{"formula": "BaPb2Te3", "sg": "P-3m1", "xc": "DFT (LDA)", "me* [m0]": 0.17}
{"formula": "V3Al", "sg": "P4/mmm", "xc": "DFT-r2SCAN", "DOS near EF (about ±0.2 eV) [states/eV per atom]": 0.780, "average vF [10⁵ m/s]": 2.338, "relative total energy (P63/mmc phase taken as zero) [meV atom⁻¹]": -75.70}
{"formula": "Fe2CoNiGe8", "sg": "Immm", "case": "+1.6% equibiaxial strain in (010)", "xc": "DFT-PBEsol", "maximum first-shell bond length around nickel [Å]": 2.368, "strain perpendicular to the (010) plane [%]": -0.376}
{"formula": "MgZn3O4", "sg": "Pm", "case": "+0.75% uniaxial strain along [001]", "xc": "HSE06@PBE", "calculated Eg [eV]": 3.10, "observed": "MgZn3O4 (alloy, P63mc): band gap 3.83 eV (film, optical absorption)"}
{"formula": "Y2SnTe4", "sg": "Cm", "case": "at 2 GPa", "xc": "DFT-r2SCAN", "V/N [Å³/atom]": 33.4}
{"formula": "Ag3Sn", "sg": "Imm2", "xc": "RPA@r2SCAN", "relative total energy (Pmmn phase taken as zero) [meV atom⁻¹]": 40.09}
{"formula": "tungsten dinitride", "sg": "R-3m", "xc": "DFT-PBEsol", "bulk elastic modulus [GPa]": 338}
{"formula": "Zr6AgAu", "sg": "Pm-3", "case": "using the Ti6AgAu cell parameters", "xc": "MS2", "DOS near EF (about ±0.2 eV) [states/eV per atom]": 1.004}
{"formula": "barium digermanide", "sg": "P6/mmm", "case": "using the BaSi2 cell parameters", "xc": "DFT-PBEsol", "DOS near EF (about ±0.2 eV) [states/eV per atom]": 0.553, "average vF [10⁵ m/s]": 5.753}
{"formula": "Fe4ZnGaN2", "sg": "P-6m2", "xc": "DFT-r2SCAN", "elastic stiffness constant C13 [GPa]": 86.12, "elastic stiffness constant C33 [GPa]": 218.5, "elastic stiffness constant C44 [GPa]": 71.44, "largest local magnetic moment (spin contribution) [μ_B]": 2.708, "Hill-averaged Poisson ratio": 0.262, "polycrystalline longitudinal elastic wave velocity vl [km/s]": 5.683}
{"formula": "MgCo2AsP", "sg": "Fmm2", "case": "ordered variant in Fmm2", "xc": "r2SCAN+rVV10", "remark": "doubtful: it includes the strain energy of another functional's geometry", "formation energy from the elements [eV per atom]": -0.40}
{"formula": "bismuth diselenide", "sg": "C2/m", "case": "+0.75% equibiaxial strain in (001)", "xc": "PET-MAD-S 1.6+D3(BJ) (machine-learned potential)", "V/N [Å³/atom]": 28.0}
{"formula": "NbMo3Se6Te2", "sg": "P3m1", "case": "+1.6% (0001) biaxial strain, out-of-plane dimension fixed", "xc": "v2-sregTM", "remark": "doubtful: the average over energy may be far from the value at the Fermi level itself, and can even change the other way", "DOS near EF (about ±0.4 eV) [states/eV per atom]": 0.245}
{"formula": "Ba5AuZn4", "sg": "P4/mmm", "xc": "WC", "DOS near EF (about ±0.2 eV) [states/eV per atom]": 0.741}
{"formula": "C15 LuNi2", "xc": "optPBE-vdW", "Hill-averaged Poisson ratio": 0.328, "polycrystalline longitudinal elastic wave velocity vl [km/s]": 4.195, "shear sound speed (polycrystalline) [km/s]": 2.121, "ΘD (elastic) [K]": 287.8, "observed": "LuNi2 (F-43m): Debye temperature 278 K (polycrystal, calorimetric, Cp/T against T² below 4 K)"}
{"formula": "CdSnTe2", "sg": "P4/mmm", "case": "using the PbSnTe2 cell parameters", "xc": "DFT-HSE06", "DOS near EF (about ±0.2 eV) [states/eV per atom]": 0.164, "average vF [10⁵ m/s]": 7.018}